TiSiC2 (R3m), (11-20) surface, 6.4 Å film; DFT (PBE); electron affinity χ: 3.48 eV
rhombohedral lanthanum aluminum oxide, (11-20) surface, 10.7 Å thick; PBE0@PBE; electron affinity χ: 1.59 eV
monoclinic niobium oxydiiodide (NbOI2) (C2, No. 5), sheet, 3-layer-thick film; r2SCAN+rVV10; electron affinity χ: 4.41 eV
trigonal Mg2ZnO3 (P-3m1, No. 164), (10-10) surface, 10.4 Å thick; hybrid DFT (HSE06); electron affinity χ: 3.72 eV
rhombohedral indium(II) selenide (InSe) (R3m, No. 160), sheet, 1-layer slab; PBE+D3(BJ); electron affinity χ: 4.33 eV [experimental value: InSe (layered, R3m): electron affinity = 4.45 eV (few layers)]
chalcopyrite copper indium selenide (I-42d, No. 122), (110) surface, 8.3 Å thick; DFT (PBEsol); electron affinity χ: 4.48 eV [experimental value: CuInSe2 (chalcopyrite, I-42d): electron affinity = 4.58 eV (300 K)]
trigonal LN, (11-20) surface, 7.7 Å thick; DFT (PBE); electron affinity χ: 4.36 eV [experimental value: LiNbO3 (R3c): electron affinity = 1.5 eV]
diamond-cubic Ge (Fd-3m), (110) surface, 4.0 Å film, hydrogen-capped; DFT (PBEsol); electron affinity χ: 3.09 eV
rhombohedral ordered Sn0.25Ge0.75 (R3m, No. 160), (11-20) surface, 8.5 Å slab, dangling bonds saturated with H; DFT (PBE); electron affinity χ: 3.86 eV
trigonal MgZn3S2Se2 (P3m1, No. 156), (11-20) surface, 4.0 Å thick; PBEsol+D3(BJ); electron affinity χ: 3.06 eV
monoclinic ordered W0.5Mo0.5Se2 (C2/m, No. 12), sheet, 3-layer-thick film; DFT (LDA); electron affinity χ: 4.31 eV
cubic scandium mononitride, (110) surface, 6.4 Å thick; DFT (PBEsol); electron affinity χ: 2.64 eV
orthorhombic aluminium hydride (AlH3) (Pnnm, No. 58), (010) surface, 7.3 Å thick; HSE03 (remark: doubtful: the cells may differ in a second way, such as a distortion that only some of them made, so their differences needn't come from the stated change); electron affinity χ: 4.07 eV
rhombohedral GeBi2Se2Te2 (R3m, No. 160), sheet, 1-layer slab; DFT (LDA) (remark: doubtful); electron affinity χ: 5.11 eV
ordered Ga0.5Al0.5P, (11-20) film, ≈8-Å-thick layer, film plane {110} in the underlying cubic frame, outermost P exchanged for N; DFT (PBEsol); electron affinity χ: 4.79 eV
monoclinic ordered Sn0.4Ge0.6 (C2/m, No. 12), (100) surface, 6.2 Å slab, dangling bonds saturated with H; DFT (PBE); electron affinity χ: 3.70 eV